crystal & symmetry & system & lab value & method & remark & calculated lowest direct bandgap [eV] \\
\hline
cubic SrTiO3 & Pm-3m & - & smallest direct gap = 3.75 eV (perovskite, ellipsometry) & mBJ & - & 3.283 \\
ZrHfO$_{4}$ & R$\bar{3}$m & - & - & DFT-LDA & - & 3.632 \\
ScTaO$_{4}$ & P2$_{1}$/c & using the YTaO$_{4}$ cell parameters & - & hybrid DFT (HSE06) & - & 3.965 \\
LaNbSe$_{4}$ & I4$_{1}$/a & -2% isotropic strain within the (001) plane & - & HSE06@PBE & - & 1.788 \\
Zn$_{2}$PI & P3m1 & - & - & r2SCAN+D3(BJ) & - & 1.248 \\
Zr$_{2}$GeSiO$_{8}$ & I$\bar{4}$ & - & - & HSE06@PBE & - & 6.363 \\
Cu4In3GaO8 & P2/m & - & - & revPBE & - & 0.507 \\
KLaHf$_{2}$O$_{6}$ & I$\bar{4}$2m & [001] axis strained by +3%, remaining dimensions unchanged & - & DFT (PBE) & - & 3.982 \\
AlIn$_{5}$As$_{6}$ & Cm & ε_[010] = +1%, uniaxial & - & PBE+D3(BJ) & doubtful: the gap is so narrow that the bands may be crossed or inverted & 0.026 \\
Ta$_{3}$N$_{5}$ & Imm2 & +1.5% isotropic strain within the (001) plane & - & DFT (r2SCAN) & - & 1.741 \\
Si$_{2}$CN$_{4}$ & Aea2 & -1.2% isotropic strain within the (001) plane & - & GFN1-xTB (tight binding) & - & 4.119 \\
MgBrI & P3m1 & ε_[11$\bar{2}$0] = -1.6%, uniaxial & - & HSE06@PBE & - & 4.112 \\